Within LDA, ordered In0.5Ga1.5O3 in #8 is found to have a calculated smallest direct gap of 1.696 eV. Experiment gives In0.5Ga1.5O3 (alloy, monoclinic beta-Ga2O3 type (dominant), C2/m) a band gap of 4.55 eV (film).

alpha-WO3 in #129 was studied in r²SCAN, where its formation energy equals -2.30 eV/atom. As measured, WO3 (P21/c) has a formation enthalpy of -842.9 kJ/mol.

Within GGA-PBEsol, a two-dimensional (2D) nanosheet of MoNb2S4Se2 is found to have a mean distance to the nearest neighbour of 2.450 Å, a height between the outermost atoms of 3.298 Å, a lattice constant a of 3.287 Å, a lattice constant b of 17.06 Å and a mean distance from the Nb site to its 6 nearest neighbours of 2.479 Å.

Within Stillinger-Weber (force field), Zn6SeTe5 in #156 (+2% uniaxial strain along [1-100]) is found to have an energy relative to the unstrained cell of 2.059 meV/atom and a uniaxial stress, positive in tension of 1.188 GPa.

Within MACE-MPA-0 (machine-learned potential), VBiO4 in #115 (at 20 GPa) is found to have a volume of 10.6 Å³/atom. As measured, VBiO4 (Pbcn) at ambient pressure has a volume of 13.51 Å³/atom (diffraction).

Within GGA-PBEsol, rock-salt CsF in #225 (+3% biaxial strain in the (001) plane) is found to have a density of 4.566 g/cm³, a mean distance to the nearest neighbour of 2.933 Å, a shortest distance from F to its first shell of neighbours of 2.933 Å, a longest distance from F to its first shell of neighbours of 3.069 Å and a strain normal to the (001) plane of -1.549 %. In experiments on unstrained CsF (Fm-3m), the density is 4.64 g/cm³ (single crystal).

ordered KTa0.5Nb0.5O3 in #25 was studied in GGA-PBE (remark: doubtful: the cell's symmetry or starting geometry may have kept it from a lower structure), where its hole mass (harmonic mean over directions) equals 1.545 m_e.

ordered RuCl1.5Br1.5 in #6 (+0.5% biaxial strain in the (001) plane) was studied in GGA-PBE (remark: doubtful), where its density of states within about 0.4 eV of the Fermi level equals 0.617 states/eV per atom.

Within GGA-PBEsol, Zn in #166 is found to have a density of states within about 0.2 eV of the Fermi level of 0.314 states/eV per atom.

A sheet of ZrSSe was studied in GGA-PBE, where its mean electron effective mass equals 0.41 m_e.

Zn5La in #191 (-1.6% biaxial strain in the (0001) plane) was studied in GGA-PBEsol, where its density of states within about 0.2 eV of the Fermi level equals 0.366 states/eV per atom and its mean in-plane stress, positive in tension equals -2.684 GPa.

WNbO4 in P21/c was studied in GGA-PBE, where its mean distance from the Nb site to its 6 nearest neighbours equals 2.067 Å.